Computed values

LaRuSi3 (space group I4mm); r²SCAN+rVV10; calculated Eg: 0.00 eV [observed: band gap = 0 eV (a metal, no gap)]
Fe4HfSi3 (space group P4/mmm), -3% biaxial strain in the (001) plane; optB88-vdW; calculated Eg: 0.00 eV
aluminum selenide AlSe (space group Fm-3m, #225); HSE06+D3(BJ); calculated Eg: 0.00 eV
potassium barium tungsten oxide K2BaW2O8 (space group R-3m, #166); GW (G0W0 from PBEsol); calculated Eg: 6.83 eV
4H-ZnS, ε_[0001] = +0.5%, uniaxial; GGA-PBEsol; calculated Eg: 2.10 eV [observed: unstrained ZnS (4H, P63mc): band gap = 3.85 eV]
CoNiCuAl2 (space group P3m1); vdW-DF-cx; calculated Eg: 0.00 eV
ordered CdSe0.8Te0.2 (space group C2/m, #12); HSE06 hybrid DFT; calculated Eg: 0.00 eV [observed: CdSe0.8Te0.2 (alloy, P63mc): band gap = 1.56 eV (film, optical absorption)]
intermetallic MgYSn2 (space group I4/mmm, #139); HISS; calculated Eg: 0.00 eV